Calculated properties

| Compound | Space group | Case | Theory | Remark | Highest Γ-point phonon frequency [cm⁻¹] | experiment |
|---|---|---|---|---|---|---|
| SeSn | - | 2D sheet, +1% in-plane biaxial strain | PBEsol | without LO-TO splitting | 202 | - |
| Au2CuInSn4 | P2/m, monoclinic | - | MACE-MPA-0 (machine-learned potential) | without LO-TO splitting | 166 | - |
| Al4As3P | Pmm2, orthorhombic | - | GFN1-xTB (tight binding) | without LO-TO splitting | 404 | - |
| rock-salt AgCl | - | - | LDA | without LO-TO splitting | 131 | highest zone-centre phonon = 105 cm⁻¹ (290 K, far-infrared reflection) |
| TaNbC2 | P-6m2 | - | r²SCAN | without LO-TO splitting | 681 | - |
| AlN2Y | P4/mmm, tetragonal | - | PET-MAD-S 1.6+D3(BJ) (machine-learned potential) | without LO-TO splitting | 628 | - |
| MoS4W | P-6m2, hexagonal | [11-20] axis strained uniaxially by -1% | PBE+D3(BJ) | without LO-TO splitting | 469 | - |
| BiO3Ru | R3c, rhombohedral | - | PBEsol | without LO-TO splitting | 564 | - |
| rock-salt GaN | - | -4.5% biaxial strain parallel to (001) | PBE | without LO-TO splitting | 406 | unstrained GaN (F-43m): highest zone-centre phonon = 552 cm⁻¹ |
| AsAu2PPb | Amm2, orthorhombic | - | SevenNet-0 (machine-learned potential) | without LO-TO splitting | 367 | - |
| β-Li3PO4 | Pmn21 | - | PBEsol | without LO-TO splitting | 1025 | highest zone-centre phonon = 1093 cm⁻¹ (powder, infrared absorption) |
| N2SiZn | R-3m, rhombohedral | - | PBE | without LO-TO splitting | 704 | - |
| NbOS | Cmmm, orthorhombic | - | SevenNet-0 (machine-learned potential) | without LO-TO splitting | 496 | - |
| La3Y3TaNbSe14 | P1 | - | MACE-MPA-0 (machine-learned potential) | without LO-TO splitting | 247 | - |
| C4PdPtRb4 | P-3m1, trigonal | - | revPBE | without LO-TO splitting | 1798 | - |
| MgAlCH | P4/mmm, tetragonal | - | PBEsol | without LO-TO splitting | 899 | - |